{"compound": "trigonal Nb2W4Mo3", "space_group": "P-3m1", "system": "(10-10) surface plane, t_film = 7.8 Å", "method": "SG4", "workfunction [eV]": 4.0}
{"compound": "InSnTe", "system": "two-dimensional (2D) nanosheet", "method": "HSE06 hybrid DFT", "electron affinity χ [eV]": 4.3}
{"compound": "monoclinic BaSrSn2Zn2Sb4", "space_group": "Cm", "method": "MACE-MPA-0 (machine-learned potential)", "volume per atom [Å³/atom]": 31}
{"compound": "trigonal Mg3Y3IrPt2", "space_group": "P31m", "system": "neutral N interstitial, 27-atom supercell", "method": "DFT (PBEsol)", "electronic DOS in a window of about ±0.4 eV centered on the Fermi energy [states/eV per atom]": 0.571}
{"compound": "hexagonal Y3Pd2Sn3", "space_group": "P-62m", "method": "DFT (PBEsol)", "lowest Γ-point phonon frequency excluding acoustic modes (imaginary reported as negative) [cm⁻¹]": 71.46}
{"compound": "cubic CsInBr3", "space_group": "Fm-3m", "method": "EV93", "computed minimum direct band gap [eV]": 1.837}
{"compound": "monoclinic SrScCuTe3", "space_group": "P21/m", "system": "(010) surface plane, t_film = 10.5 Å", "method": "HSEsol", "electron affinity χ [eV]": 3.8}
{"compound": "hexagonal Sc3Pt2Ga3", "space_group": "P-62m", "system": "(10-10) surface plane, t_film = 6.1 Å", "method": "r2SCAN meta-GGA", "workfunction [eV]": 3.5}
{"compound": "tetragonal Zr4AgZn", "space_group": "P4/mmm", "system": "(110) surface plane, t_film = 6.9 Å", "method": "HSE06 hybrid DFT", "workfunction [eV]": 4.0}
{"compound": "hexagonal close-packed nickel", "method": "CHGNet 0.3.0 (machine-learned potential)", "volume per atom [Å³/atom]": 11, "measured": "Ni (Fm-3m): volume 10.94 Å³/atom (293 K, diffraction)"}
{"compound": "cubic Zr4Au4AlGa3", "space_group": "P-43m", "method": "HSE06 hybrid DFT", "computed VBM–CBM gap [eV]": 0.9}
{"compound": "rhombohedral MgSc2O", "space_group": "R3m", "system": "(11-20) surface plane, t_film = 4.8 Å", "method": "DFT (PBEsol)", "surface formation energy [J m⁻²]": 1.3}
{"compound": "alpha-gallia", "space_group": "R-3c", "system": "(11-20) surface plane, t_film = 10.0 Å", "method": "HISS", "ionisation energy [eV]": 8.9}
{"compound": "rhombohedral Cs5CuBi2", "space_group": "R-3m", "system": "(10-10) surface plane, t_film = 9.3 Å", "method": "PET-MAD-S 1.6 (machine-learned potential)", "surface formation energy [J m⁻²]": 0.3}
{"compound": "trigonal Ba2SnTe3", "space_group": "P-3m1", "system": "(11-20) surface plane, t_film = 9.5 Å", "method": "HSE06 hybrid DFT", "surface formation energy [J m⁻²]": 0.3}
{"compound": "stannite Cu2CdSiTe4", "system": "(100) surface plane, t_film = 15.2 Å", "method": "HSE06 hybrid DFT", "computed VBM–CBM gap [eV]": 1.1}
{"compound": "rock-salt scandium mononitride", "space_group": "Fm-3m", "system": "neutral interstitial N, Sc-rich limit, 32-atom supercell", "method": "LAK", "remark": "doubtful: it includes the strain energy of another functional's geometry", "formation energy E_f [eV]": 8.9}
{"compound": "monoclinic Y8C2Se3S", "space_group": "C2/m", "method": "DFT (PBEsol)", "formation energy from the elements [eV atom⁻¹]": -1.3}
{"compound": "SrCa5Zn6", "space_group": "Cmmm", "system": "(100) surface, 7.8 Å film", "method": "HSE06 hybrid DFT", "electronic DOS in a window of about ±0.2 eV centered on the Fermi energy [states/eV per atom]": 0.664}
{"compound": "monoclinic Sn2ZrF8", "space_group": "C2/m", "system": "Au-on-Sn substitution, 1/6 substitution", "method": "BEEF-vdW", "total spin moment ms of the cell [μ_B]": 1, "maximum site-projected spin moment [μ_B]": 0.406}
{"compound": "tetragonal Y3Pt2Ni", "space_group": "P4/mmm", "method": "r2SCAN meta-GGA", "volume per atom [Å³/atom]": 21}
{"compound": "Ba3Sr2Ca", "space_group": "Cmmm", "method": "DFT (PBEsol)", "volume per atom [Å³/atom]": 52}
{"compound": "monoclinic RbAlS2", "space_group": "C2/c", "method": "DFT (PBEsol)", "low-frequency dielectric constant": 8}
{"compound": "ScIn2N3", "space_group": "P3m1", "system": "(11-20) surface, 7.0 Å film", "method": "r2SCAN meta-GGA", "ionisation energy [eV]": 4.8}